{"compound": "monoclinic MgCdCl4", "space_group": "C2/m", "method": "revPBE+D3(BJ)", "computed bandgap [eV]": 4.06}
{"compound": "cubic Zr6AlSn", "space_group": "Pm-3", "method": "rSCAN", "computed bandgap [eV]": 0.00}
{"compound": "BN", "system": "sheet, two layers, turned 180°, N over B", "method": "HSE06", "remark": "doubtful: the step to a band edge, which was taken from another method's bands, may not hold here", "computed bandgap [eV]": 5.77}
{"compound": "HfZrBr3Cl3", "space_group": "P-62m", "system": "2 + 2 superlattice", "method": "rev-vdW-DF2", "computed bandgap [eV]": 0.00}
{"compound": "tetragonal hafnium titanate", "space_group": "I-4m2", "system": "1:1 superlattice", "method": "PBE", "computed bandgap [eV]": 2.22, "experiment": "HfTiO4 (orthorhombic, Pbcn): optical gap = 3.42 eV (nanostructure, nanocrystalline sputtered film, allowed indirect transition, optical transmission)"}
{"compound": "monoclinic Ga3AlN2SbP", "space_group": "Cm", "system": "1:1 superlattice", "method": "LDA", "computed bandgap [eV]": 0.00}
{"compound": "K2TaNbO6", "space_group": "R-3m", "system": "2 + 2 superlattice", "method": "HSE06@PBE", "computed bandgap [eV]": 3.58, "experiment": "KTa0.5Nb0.5O3 (alloy): band gap = 3.6 eV"}
{"compound": "tetragonal CsKSn2I6", "space_group": "P4/mmm", "system": "1:1 superlattice", "method": "HSE06@PBE", "computed bandgap [eV]": 0.93}
{"compound": "InGaSe2", "system": "sheet", "method": "PBE+D3", "computed bandgap [eV]": 1.59}
{"compound": "orthorhombic calcium bromide chloride", "space_group": "P2_12_12", "system": "2:2 superlattice", "method": "PBE0@PBE", "computed bandgap [eV]": 6.97}
{"compound": "PtPdSi", "space_group": "I-4m2", "method": "WC", "computed bandgap [eV]": 0.00}
{"compound": "orthorhombic TaNbP2", "space_group": "Imm2", "method": "PBEsol", "computed bandgap [eV]": 0.00}
{"compound": "A-type yttrium oxide", "method": "GW (G0W0 from PBE)", "computed bandgap [eV]": 5.86, "experiment": "Y2O3 (Ia-3): band gap = 5.6 eV (approximate value)"}
{"compound": "hexagonal La2O3", "space_group": "P-3m1", "method": "PBE0@PBE", "computed bandgap [eV]": 6.47, "experiment": "band gap = 5.5 eV"}
{"compound": "tetragonal CoPtGeSi", "space_group": "P4mm", "method": "SCAN", "computed bandgap [eV]": 0.00}
{"compound": "magnesium chloride", "system": "two-dimensional (2D) nanosheet", "method": "HSEsol", "computed bandgap [eV]": 7.38}
{"compound": "cadmium bromide", "system": "two-dimensional (2D) nanosheet, 2L, parallel, top-layer Br over bottom-layer Cd", "method": "HSE06", "computed bandgap [eV]": 4.26}
{"compound": "orthorhombic InAl2N3", "space_group": "Imm2", "method": "GW (G0W0 from PBE)", "computed bandgap [eV]": 2.77}
{"compound": "In2AlGaN2As2", "space_group": "Pmm2", "system": "2 + 2 superlattice", "method": "BLYP", "computed bandgap [eV]": 0.00}
{"compound": "tetragonal CdZnO2", "space_group": "P-4m2", "method": "r2SCANh", "computed bandgap [eV]": 1.17}
{"compound": "monoclinic TaNbAsP", "space_group": "Cm", "system": "1:1 superlattice", "method": "LDA", "computed bandgap [eV]": 0.00}
{"compound": "PbHgTe2", "system": "two-dimensional (2D) nanosheet, two monolayers in the same orientation, tellurium above tellurium", "method": "HSE06", "remark": "doubtful: the k-mesh, or the interpolation on it, may be too coarse", "computed bandgap [eV]": 0.82}
{"compound": "hexagonal Fe4Sb2TeSe", "space_group": "P-6m2", "system": "1:1 superlattice", "method": "r2SCAN", "computed bandgap [eV]": 0.00}
{"compound": "monoclinic Ge4S2TeSe", "space_group": "Pm", "system": "2:2 superlattice", "method": "r2SCAN0", "computed bandgap [eV]": 1.44}
{"compound": "face-centered tetragonal indium", "method": "PBE", "computed bandgap [eV]": 0.00, "experiment": "band gap = 0 eV (a metal, no gap)"}
{"compound": "bismuth telluride", "system": "two-dimensional (2D) nanosheet", "method": "HSE06", "computed bandgap [eV]": 1.51}
{"compound": "gallium(II) sulfide", "system": "two-dimensional (2D) nanosheet, 2L, parallel, top-layer S over bottom-layer Ga", "method": "r2SCAN+D3(BJ)", "computed bandgap [eV]": 2.42}
{"compound": "Li2BrCl", "space_group": "R-3m", "system": "2 + 2 superlattice", "method": "HSEsol", "computed bandgap [eV]": 6.07}
{"compound": "ZrSSe", "system": "two-dimensional (2D) nanosheet, two monolayers in the same orientation, selenium above selenium", "method": "HSE06", "computed bandgap [eV]": 1.18}
{"compound": "tetragonal strontium titanate", "space_group": "P4mm", "method": "TPSS", "computed bandgap [eV]": 1.94, "experiment": "SrTiO3 (perovskite, Pm-3m): band gap = 3.1 eV (indirect)"}
{"compound": "orthorhombic TiHfS4", "space_group": "Cmmm", "method": "PBEsol", "computed bandgap [eV]": 0.00}
{"compound": "trigonal Cd2MnNiO4", "space_group": "P3m1", "system": "1:1 superlattice", "method": "HSE06", "remark": "not the ground state", "computed bandgap [eV]": 0.00}